Calculated properties

In experiments on H3PO4 (P21/c), the formation enthalpy is -1280 kJ/mol (298 K, thermochemical tables). Calculations on H3PO4 [P2_1/c, No. 14] with BEEF-vdW, with its ensemble's spread yield a formation energy of -1.46 eV per atom.

Measurements on GdAlO3 (Pnma) find an optical gap of 7.08 eV (host exciton energy). With vdW-DF-cx, we obtain for orthorhombic GdAlO3 a calculated direct gap E_g^dir of 3.39 eV.